According to GGA-PBEsol, LiSr₂CuSb₂ (P-6m2, No. 187) (remark: without LO-TO splitting) has a highest optical phonon frequency at Γ of 418 cm⁻¹.
According to r²SCAN, InAl₃P₃As (Pmm2, No. 25) (+1.5% isotropic strain within the (001) plane) (remark: without LO-TO splitting) has a highest optical phonon frequency at Γ of 437 cm⁻¹.
At the PET-OMAD-S+D3(BJ) (machine-learned potential) level, Al4SbP3 (P21) (on the lattice of Al4SbAs3) (remark: without LO-TO splitting) shows a highest optical phonon frequency at Γ of 399 cm⁻¹.
According to r²SCAN, ordered ZrSe₀.₅S₀.₅ (Imma, No. 74) (remark: without LO-TO splitting) has a highest optical phonon frequency at Γ of 289 cm⁻¹.
According to MACE-MPA-0 (machine-learned potential), Pd3MgCu2 (P-3m1) (remark: without LO-TO splitting) has a highest optical phonon frequency at Γ of 294 cm⁻¹.
At the r²SCAN level, HZnOF (Pnma, No. 62) (applied [100]–[010] shear of +1.5%) (remark: without LO-TO splitting) shows a highest optical phonon frequency at Γ of 3689 cm⁻¹.
According to GGA-PBEsol, Li₂GeSiS₄ (Fmm2, No. 42) (remark: without LO-TO splitting) has a highest optical phonon frequency at Γ of 518 cm⁻¹.
According to GGA-PBEsol, Mn₂Ni₃Ag (P4/mmm, No. 123) (remark: without LO-TO splitting) has a highest optical phonon frequency at Γ of 277 cm⁻¹.
According to r²SCAN, CdZnGe2Sb4 (I-4) (remark: without LO-TO splitting) has a highest optical phonon frequency at Γ of 221 cm⁻¹.
At the HSEsol level, Na2TlPO4 (I-42m) (remark: without LO-TO splitting) shows a highest optical phonon frequency at Γ of 1011 cm⁻¹.
According to PET-MAD-S 1.6 (machine-learned potential), AlB3As4 (R3m) (at 20 GPa) (remark: without LO-TO splitting) has a highest optical phonon frequency at Γ of 775 cm⁻¹.
At the optPBE-vdW level, Mg₃BeS₄ (R-3m, No. 166) (remark: without LO-TO splitting) shows a highest optical phonon frequency at Γ of 452 cm⁻¹.
According to PET-OMAD-S (machine-learned potential), HfNbC2 (Pmmn) (remark: without LO-TO splitting) has a highest optical phonon frequency at Γ of 644 cm⁻¹.
At the r²SCAN level, LuSc₂InN₄ (Pmmm, No. 47) (remark: without LO-TO splitting) shows a highest optical phonon frequency at Γ of 618 cm⁻¹.
According to PET-OMat-S (machine-learned potential), Ga4P2AsSb (P3m1) (remark: without LO-TO splitting) has a highest optical phonon frequency at Γ of 342 cm⁻¹.
At the r2SCAN+D3(BJ) level, TaWMo₂S₈ (P3m1, No. 156) (+1% isotropic strain within the (0001) plane) (remark: without LO-TO splitting) shows a highest optical phonon frequency at Γ of 459 cm⁻¹.
At the GGA-PBEsol level, RbNbO₃ (R3m, No. 160) (constrained to the KNbO₃ lattice) (remark: without LO-TO splitting) shows a highest optical phonon frequency at Γ of 555 cm⁻¹.
At the GGA-PBEsol level, B20 CoSi (uniaxial strain ∥ [110]: +2.4%) (remark: without LO-TO splitting) shows a highest optical phonon frequency at Γ of 438 cm⁻¹. Measurements on unstrained CoSi (P213) find a highest zone-centre phonon of 420 cm⁻¹ (single crystal, infrared reflectivity).
According to rev-vdW-DF2, WPd3 (I4/mmm) (remark: without LO-TO splitting) has a highest optical phonon frequency at Γ of 227 cm⁻¹.
At the SevenNet-l3i5 (machine-learned potential) level, YCu2Zn3 (P6/mmm) (remark: without LO-TO splitting) shows a highest optical phonon frequency at Γ of 245 cm⁻¹.
At the LDA level, Ti₂ZrVGe₂ (P-4m2, No. 115) (remark: without LO-TO splitting) shows a highest optical phonon frequency at Γ of 320 cm⁻¹.
According to r²SCAN, GaAl₃P₃Sb (Cm, No. 8) (remark: without LO-TO splitting) has a highest optical phonon frequency at Γ of 423 cm⁻¹.
According to SOGGA, AgHg₂InSe₄ (I-42m, No. 121) (remark: without LO-TO splitting) has a highest optical phonon frequency at Γ of 201 cm⁻¹.
According to PET-MAD-S 1.6 (machine-learned potential), TiPtAuLi (I-4m2, No. 119) (constrained to the TiPtAuCu lattice) (remark: without LO-TO splitting) has a highest optical phonon frequency at Γ of 429 cm⁻¹.